{"formula": "rock-salt SnAs", "experiment": "Debye temperature = 235 K (calorimetric)", "xc": "PET-OMAD-S (machine-learned potential)", "longitudinal acoustic velocity (polycrystalline average) [km/s]": 3.962, "vt (polycrystal) [km/s]": 2.062, "θD from the mean sound velocity [K]": 240.6}
{"formula": "Ca-Cu compound Ca4Cu", "sg": "Pm-3m, no. 221", "xc": "MACE-MPA-0 (machine-learned potential)", "longitudinal acoustic velocity (polycrystalline average) [km/s]": 4.289, "vt (polycrystal) [km/s]": 2.402, "θD from the mean sound velocity [K]": 238.7}
{"formula": "Al4InP4Sb", "sg": "I-4, no. 82", "xc": "HISS", "longitudinal acoustic velocity (polycrystalline average) [km/s]": 6.544, "vt (polycrystal) [km/s]": 3.715, "θD from the mean sound velocity [K]": 434.1}
{"formula": "platinum gallium germanide (PtGaGe)", "sg": "F-43m, no. 216", "xc": "PET-OMAD-S (machine-learned potential)", "longitudinal acoustic velocity (polycrystalline average) [km/s]": 3.642, "vt (polycrystal) [km/s]": 1.287, "θD from the mean sound velocity [K]": 167.6}
{"formula": "vanadium iridium germanide (VIrGe)", "sg": "F-43m, no. 216", "xc": "PET-OMAD-S (machine-learned potential)", "longitudinal acoustic velocity (polycrystalline average) [km/s]": 4.946, "vt (polycrystal) [km/s]": 2.295, "θD from the mean sound velocity [K]": 304.6}
{"formula": "Sr2Al4Te5Se3", "sg": "P1, no. 1", "xc": "r²SCAN", "longitudinal acoustic velocity (polycrystalline average) [km/s]": 3.351, "vt (polycrystal) [km/s]": 1.919, "θD from the mean sound velocity [K]": 201.2}
{"formula": "barium hafnium titanium phosphide (Ba3Hf2TiP6)", "sg": "C2/m, no. 12", "xc": "GGA-PBEsol", "longitudinal acoustic velocity (polycrystalline average) [km/s]": 4.713, "vt (polycrystal) [km/s]": 2.667, "θD from the mean sound velocity [K]": 310.7}
{"formula": "BeZnTe2", "sg": "Pmn21", "xc": "GGA-PBEsol", "longitudinal acoustic velocity (polycrystalline average) [km/s]": 4.179, "vt (polycrystal) [km/s]": 2.370, "θD from the mean sound velocity [K]": 268.7}
{"formula": "RbLiSO4", "sg": "F-43m", "xc": "MACE-MPA-0 (machine-learned potential)", "longitudinal acoustic velocity (polycrystalline average) [km/s]": 5.137, "vt (polycrystal) [km/s]": 2.638, "θD from the mean sound velocity [K]": 342.2}
{"formula": "Sc6SiGe2Se3", "sg": "C2/m, no. 12", "xc": "GGA-PBEsol", "longitudinal acoustic velocity (polycrystalline average) [km/s]": 5.491, "vt (polycrystal) [km/s]": 3.084, "θD from the mean sound velocity [K]": 376.6}
{"formula": "scandium nickel platinum antimonide (Sc4NiPt3Sb4)", "sg": "P-43m, no. 215", "xc": "r²SCAN", "longitudinal acoustic velocity (polycrystalline average) [km/s]": 4.838, "vt (polycrystal) [km/s]": 2.683, "θD from the mean sound velocity [K]": 323.6}
{"formula": "antifluorite Mg2Ge", "sg": "Fm-3m, no. 225", "experiment": "Debye temperature = 492 K (from elastic constants measured by sound velocities at 80-300 K)", "xc": "PET-OMAD-S (machine-learned potential)", "longitudinal acoustic velocity (polycrystalline average) [km/s]": 5.526, "vt (polycrystal) [km/s]": 3.358, "θD from the mean sound velocity [K]": 397.6}